{"formula": "germanium(IV) oxide (GeO2)", "sg": "Ama2", "case": "point defect P_O (site 2 of 3), 1 in every 24 substituted", "xc": "HISS", "calculated largest gap near E_F [eV]": 3.556, "calculated HOMO-LUMO energy gap ΔE_HL [eV]": 3.556, "total magnetic moment per cell [Bohr magnetons]": 1, "maximum local spin moment [Bohr magnetons]": 0.498, "experimental value": "undoped GeO2 (rutile, P42/mnm): band gap 4.68 eV (10 K, optical absorption)"}
{"formula": "WMo3S2Te6", "sg": "Pmm2", "xc": "mTASK", "calculated largest gap near E_F [eV]": 0.683, "calculated HOMO-LUMO energy gap ΔE_HL [eV]": 0.683}
{"formula": "Bi2MnNiO6", "sg": "P21/c", "case": "point defect F_i^0, supercell size: 40 atoms", "xc": "optPBE-vdW", "calculated largest gap near E_F [eV]": 0.306, "calculated HOMO-LUMO energy gap ΔE_HL [eV]": 0.000}
{"formula": "MgVO3", "sg": "Cmcm", "case": "point defect S_O (2-fold site), 1 in every 24 substituted", "xc": "DD-r2SCANH", "calculated largest gap near E_F [eV]": 4.867, "calculated HOMO-LUMO energy gap ΔE_HL [eV]": 4.867, "total magnetic moment per cell [Bohr magnetons]": 8, "maximum local spin moment [Bohr magnetons]": 0.970}
{"formula": "Al8NP7", "sg": "P-4m2", "case": "point defect O_i^0, supercell size: 64 atoms", "xc": "DD-RSH-CAM", "calculated largest gap near E_F [eV]": 1.906, "calculated HOMO-LUMO energy gap ΔE_HL [eV]": 1.906}
{"formula": "In5Ga2P6As", "sg": "Cm", "case": "point defect Cd_In (site 1 of 5), doped with 10% cadmium", "xc": "HSE06 hybrid DFT", "calculated largest gap near E_F [eV]": 1.370, "calculated HOMO-LUMO energy gap ΔE_HL [eV]": 0.000}
{"formula": "Na2YBiTe4", "sg": "P2/m", "xc": "HSE06 hybrid DFT", "calculated largest gap near E_F [eV]": 1.904, "calculated HOMO-LUMO energy gap ΔE_HL [eV]": 1.904}
{"formula": "RbKAuP", "sg": "Amm2", "case": "point defect C_P (4-fold site), 1 in every 8 substituted", "xc": "HISS", "calculated largest gap near E_F [eV]": 1.203, "calculated HOMO-LUMO energy gap ΔE_HL [eV]": 1.203, "total magnetic moment per cell [Bohr magnetons]": 1, "maximum local spin moment [Bohr magnetons]": 0.421}
{"formula": "ZnAlNO", "sg": "Pmc21", "xc": "HSE06 hybrid DFT", "calculated largest gap near E_F [eV]": 3.444, "calculated HOMO-LUMO energy gap ΔE_HL [eV]": 3.444}
{"formula": "Sc3NO3", "sg": "P21/m", "case": "point defect F_O (site 3 of 3), 1 in every 12 substituted", "xc": "DFT-LDA", "calculated largest gap near E_F [eV]": 1.243, "calculated HOMO-LUMO energy gap ΔE_HL [eV]": 0.000}
{"formula": "Sc4InGa3N8", "sg": "P3m1", "case": "point defect V_Sc^0 (site 4 of 4), supercell size: 48 atoms", "xc": "DFT (PBEsol)", "calculated largest gap near E_F [eV]": 0.998, "calculated HOMO-LUMO energy gap ΔE_HL [eV]": 0.067}
{"formula": "MgMnVP2O8F2", "sg": "P-1", "xc": "HSE06 hybrid DFT", "remark": "doubtful", "calculated largest gap near E_F [eV]": 1.643}
{"formula": "Zn8S7Se", "sg": "P-4m2", "case": "point defect Cd_Zn (site 2 of 4), doped with 12.5% cadmium", "xc": "evGW0@r2SCAN", "calculated largest gap near E_F [eV]": 3.107, "calculated HOMO-LUMO energy gap ΔE_HL [eV]": 3.107}
{"formula": "Ag2HgSnSe4", "sg": "Pmn21", "xc": "HSE06 hybrid DFT", "calculated largest gap near E_F [eV]": 0.446, "calculated HOMO-LUMO energy gap ΔE_HL [eV]": 0.446}
{"formula": "orthorhombic molybdic anhydride", "case": "point defect Zr_Mo, doped with 25% zirconium", "xc": "HSE12", "calculated largest gap near E_F [eV]": 2.363, "calculated HOMO-LUMO energy gap ΔE_HL [eV]": 2.363, "experimental value": "undoped MoO3 (orthorhombic alpha-MoO3, Pnma): band gap 3.2 eV"}
{"formula": "W3MoSSe7", "sg": "Cm", "xc": "rev-vdW-DF2", "calculated largest gap near E_F [eV]": 0.888, "calculated HOMO-LUMO energy gap ΔE_HL [eV]": 0.888}